DFT results

Compound & Symmetry & Case & Functional & Remark & Result & expt. \\
\hline
AgAsY & P6$_{3}$/mmc & - & mBEEF & doubtful: it relaxed to a cell whose proportions differ from the given one's by over 8% & density of states N(E) averaged over approximately E$_{F}$ ± 0.2 eV 0.631 states/eV per atom & - \\
KLuO$_{2}$ & R3m & - & DFT (PBEsol) & - & mean atomic volume 15.2 Å³/atom & - \\
CuInPt$_{2}$ & Cmmm & - & r2SCAN meta-GGA & - & minimum optical phonon frequency ω$_{min}$ at the Γ point (imaginary modes negative) 43.55 cm⁻¹ & - \\
kagome FeGe & - & under biaxial strain of +3% in the (10-10) plane & r2SCAN meta-GGA & - & density of states N(E) averaged over approximately E$_{F}$ ± 0.2 eV 0.495 states/eV per atom; spin polarisation in the vicinity of the Fermi level -0.69 %; largest atomic spin magnetic moment 2.558 Bohr magnetons; E(ε) − E(0) 17.42 meV/atom; ⟨σ$_{∥}$⟩ (tension positive) 5.929 GPa & unstrained FeGe (P6/mmm): ordered moment 1.6 μB (single crystal, for Fe, 4.2 K, single-crystal neutron diffraction) \\
CSSeTa$_{2}$ & Cm & - & r²SCAN+D3(BJ) & - & mean atomic volume 16.5 Å³/atom & - \\
Ag2BiAsO6 & C2 & -1.2% uniaxial strain along [100] & PET-OMat-S (machine-learned potential) & without LO-TO splitting & highest optical phonon frequency at Γ 593 cm⁻¹ & - \\
In6P3As2Sb & P3m1 & - & DFT (PBEsol) & - & G$_{H}$ 25.88 GPa; E$_{Hill}$ 67.47 GPa; C$_{11}$ 93.31 GPa; C$_{12}$ 43.37 GPa; C$_{13}$ 32.20 GPa; C$_{33}$ 112.5 GPa & - \\
Mn$_{5}$SSe$_{3}$Te & R3m & - & PBEsol+DMFT & not the ground state & largest local d moment surviving at long times in the paramagnet 4.544 Bohr magnetons; largest equal-time local magnetic moment of any d shell 4.584 Bohr magnetons & - \\
FeGa$_{3}$ & P4$_{2}$/mnm & - & DFT (PBEsol) & - & mean atomic volume 15.4 Å³/atom & volume 16.07 Å³/atom (diffraction) \\
Al$_{4}$InN$_{5}$ & Imm2 & - & PET-OMat-S (machine-learned potential) & - & minimum optical phonon frequency ω$_{min}$ at the Γ point (imaginary modes negative) 126.7 cm⁻¹; directionally averaged lattice thermal conductivity κ$_{L}$ at 300 K 64.93 W/m·K; average lattice thermal conductivity of the isotopically pure crystal at 300 K 65.17 W/m·K & - \\
I$_{3}$Rb$_{2}$Tl & Immm & under biaxial strain of +0.75% in the (001) plane & DFT (PBEsol) & - & computed E$_{g}$ (direct) 3.257 eV & - \\
LaAuZn2Ga & Imm2 & - & HSE06 hybrid DFT & - & density of states N(E) averaged over approximately E$_{F}$ ± 0.2 eV 0.487 states/eV per atom & - \\
Ag$_{2}$CdSc & P4mm & - & DFT (PBEsol) & - & formation energy per atom -0.19 eV/atom & - \\
Te$_{4}$Ti$_{3}$Zr$_{3}$ & Amm2 & uniaxially strained by +2% along [100], zero transverse strain & r²SCAN+D3(BJ) & - & E(ε) − E(0) 5.568 meV/atom; uniaxial stress σ (positive in tension) 3.634 GPa & - \\
Sn2S2SeTe & P3m1 & - & rVV10 & - & minimum optical phonon frequency ω$_{min}$ at the Γ point (imaginary modes negative) 24.17 cm⁻¹ & - \\
AlGa$_{3}$N$_{2}$Sb$_{2}$ & R3m & - & r2SCAN meta-GGA & - & mean atomic volume 18.2 Å³/atom & - \\